DFT results

CuCoRhIr in P3m1, no. 156, (11-20) slab, slab thickness = 6.6 Å | HSE06 | calculated energy gap 0.00 eV
PdYBa2O6 in Fm-3m, no. 225, substitutional Sc on the Y site, 1 out of 4 | HSE06 (remark: doubtful: the cells may be in different spin or electronic states, so their differences needn't come from the stated change) | ΔE_sub -0.15 eV
Zn2Ag2Sr in P4/nmm, no. 129, (100) slab, slab thickness = 4.5 Å | r²SCAN | average nearest-neighbor distance ⟨dNN⟩ 2.712 Å | film thickness t from the outermost nuclear positions 2.726 Å | shortest interatomic contact 2.573 Å
Ta8Zn, (110) film, about 14 Å thick, with Nb for the outermost Ta | HISS | vacuum work function 4.89 eV
NbAlSrO5 in C2/c, no. 15 | SevenNet-0 (machine-learned potential) | shear modulus (VRH average) 52.28 GPa | Young's modulus (Voigt–Reuss–Hill average) 134.9 GPa | νH 0.290 | longitudinal sound velocity vl (polycrystalline) 6.393 km/s | transverse elastic wave velocity in the polycrystal 3.476 km/s | θD from elastic constants 481.4 K
rhombohedral potassium metaniobate in R3m, no. 160 | GGA-PBEsol | volume 12.8 A^3/atom [experiment: KNbO3 (P4mm): volume = 12.98 Å³/atom (diffraction)]
Ga2In2Te3S3 in Cm, no. 8 | r²SCAN+D3(BJ) | volume 27.0 A^3/atom
Ge2SnCl7F in Cm, no. 8 | rev-vdW-DF2 | formation energy per atom -1.13 eV atom⁻¹
AuAg2In in I-4m2 | r²SCAN | density of electronic states g(E) within roughly 0.2 eV on either side of the Fermi level 0.273 states/eV per atom | mean magnitude of the group velocity on the Fermi surface 13.57 10⁵ m/s
Hg2Zn3SeTe4 in Cm, I substituting for Te (site 3 of 4), 1 in 12 | mBEEF (remark: doubtful: it includes the strain energy of another functional's geometry) | ΔE_sub 0.82 eV
AlNb2C MAX phase, substitutional Ge on the Nb site, 1 out of 16 | r²SCAN+D3(BJ)+SOC (remark: doubtful: it includes the strain energy of another functional's geometry) | ΔE_sub 4.41 eV
epsilon-indium sulphide, substitutional Ti on the In site, 1 out of 16 | LDA (remark: doubtful: it includes the strain energy of another functional's geometry) | ΔE_sub -1.59 eV
LuInI6 in C2, sheet, 2 layers | PET-MAD-S 1.6+D3(BJ) (machine-learned potential) | energy of cleavage 0.20 J m-2
Co2MoTi3, slab model of the (101) surface, thickness ≈ 9 Å, indexed as {310} in the underlying cubic cell, Rh substituted for the outermost Co | r²SCAN (remark: doubtful) | vacuum work function 3.95 eV
IrNaK2H6 in Fm-3m, no. 225, (110) slab, slab thickness = 11.3 Å | MVS | conduction band minimum below the vacuum level 1.39 eV
Os2B3 in P63/mmc, no. 194, (10-10) slab, slab thickness = 7.6 Å | GGA-PBEsol | density of electronic states g(E) within roughly 0.2 eV on either side of the Fermi level 0.320 states/eV per atom
ZrTe2S in P21/m, no. 11 | LDA | volume 24.6 A^3/atom
Ti2Al2BaO8 in P-3, no. 147 | r²SCAN | volume 16.4 A^3/atom
Zn3Mg2S5 in Imm2, no. 44, (100) slab, slab thickness = 3.9 Å | r²SCAN+D4 | calculated energy gap 3.68 eV
GaZr2Hf2Si in C2, no. 5 | WC (remark: doubtful: it includes the strain energy of another functional's geometry) | mixing enthalpy with respect to I422 Zr4GaSi and I422 Hf4GaSi 2.006 meV atom⁻¹
Cd4HgTe5 in Cm, (010) surface, 6.9 Å film | GGA-PBEsol | calculated energy gap 1.33 eV [experiment: bulk Cd4HgTe5 (alloy, F-43m): band gap = 1.05 eV (300 K, optical transmission)]
Nb8Ni in I4/mmm, (100) surface, 19.1 Å film | r²SCAN | density of electronic states g(E) within roughly 0.2 eV on either side of the Fermi level 1.016 states/eV per atom
PtAu8 in I4/mmm | EAM (force field) | lowest Γ-point phonon frequency excluding acoustic modes (imaginary reported as negative) 62.37 1/cm
SnZr2HfSe8 in P-3m1, no. 164, substitutional In on the Hf site, 1 out of 4 | rVV10 | ΔE_sub 3.41 eV
zinc metagermanate ilmenite, substitutional Nb on the Ge site, Nb doping level: 25% | HSE06 | calculated width of the largest electronic gap close to EF 3.153 eV | calculated E_gap (HOMO-LUMO) 0.568 eV | M_tot per cell 1 μ_B | highest spin moment of any atom 0.541 μ_B
Rb5Cl4I in C2/m, no. 12, (100) slab, slab thickness = 13.6 Å | vdW-DF2 | conduction band minimum below the vacuum level 1.99 eV
In6PAs5 in R3, no. 146 | HSE06 | calculated energy gap 0.63 eV
Ta2Mo5C3N4 in P-6m2, B substituting for C (next to 3 Mo and 3 Ta), 16.7% B | HSE03 | density of electronic states g(E) within roughly 0.4 eV on either side of the Fermi level 0.378 states/eV per atom
RbBaBr3 in Pmmn | HSE06 | unit-cell edge length a 4.983 Å | unit cell dimension b 7.955 Å | lattice constant c 10.42 Å | density 3.719 g/cm³ | average nearest-neighbor distance ⟨dNN⟩ 3.244 Å | shortest interatomic contact 3.160 Å
IrCa4O6 in R-3c, no. 167, substitutional Bi on the Ir site, 1 out of 4 | r²SCAN | M_tot per cell 2 μ_B | highest spin moment of any atom 0.576 μ_B
Al3Fe4V in P4/mmm, no. 123 | r²SCAN | density of electronic states g(E) within roughly 0.4 eV on either side of the Fermi level 0.658 states/eV per atom | electron spin polarization in an energy window around EF -60.93 % | highest spin moment of any atom 1.002 μ_B
InPt4 in I4/m, no. 87, (100) slab, slab thickness = 12.5 Å | r²SCAN+SOC | calculated energy gap 0.00 eV